crystal, space group, lab value, method, remark, heat of formation [eV/atom]
CuCo3Nb2, R-3m, -, r2SCAN meta-GGA, "doubtful: the cells may be in different spin or electronic states, so their differences needn't come from the stated change", 0.1
LaAlIn2O6, R-3, -, r2SCAN meta-GGA, -, -2.6
IrTi6Sb, Pm-3, -, DFT-LDA, -, -0.5
InZrSb2, Amm2, -, DFT (PBEsol), -, -0.4
CuAu, P-3m1, "CuAu (P4/mmm): formation enthalpy = -18 kJ/mol (at 320 K, by liquid tin solution calorimetry)", PET-OMAD-S (machine-learned potential), -, 0.0
SrAgPd2Ga, I-4m2, -, DFT (PBEsol), -, -0.4
LiVOsPb, F-43m, -, RPA@r2SCAN, -, 0.1
LaN, P63/mmc, LaN (Fm-3m): formation enthalpy = -299.4 kJ/mol (298 K), r2SCAN meta-GGA, -, -1.5
TlNaFr2F6, Fm-3m, -, LDA+SOC, -, -2.6
Nb8WTa, P-1, -, MACE-MPA-0 (machine-learned potential), -, 0.0
Al2Bi2BaO7, R32, -, AM05, -, -2.1
Sc4GeO8, C2/m, -, MACE-MPA-0+D3(BJ) (machine-learned potential), -, -3.2